DFT results

Calculations on In2GaP2As in P3m1 ((10-10) in-plane biaxial strain of +1%) with PET-OMAD-S (machine-learned potential) yield an energy relative to the unstrained structure of 1.848 meV atom⁻¹ and an avg. in-plane stress (+ = tension) of 1.184 GPa.

With DFT (PBEsol), we obtain for alpha-quartz GeO2 in P3221 (remark: without LO-TO splitting) a highest Γ-point phonon frequency of 903 1/cm. As measured, it has a highest zone-centre phonon of 960 cm⁻¹ (Raman).

With PET-OMat-S (machine-learned potential), we obtain for Ba2FeNbO6 in P4/mmm (remark: not the ground state) a Voigt–Reuss–Hill shear modulus of 87.40 GPa, a Hill-averaged Young's modulus of 216.7 GPa, an elastic stiffness c11 of 273.3 GPa, an elastic stiffness c12 of 88.94 GPa, an elastic stiffness c13 of 86.33 GPa and an elastic stiffness c33 of 195.3 GPa.

Calculations on IrCuAl3 in P3m1 (-2.4% biaxial strain in the (10-10) plane) with PET-MAD-S 1.6 (machine-learned potential) yield an energy relative to the unstrained structure of 15.78 meV atom⁻¹ and an avg. in-plane stress (+ = tension) of -7.229 GPa.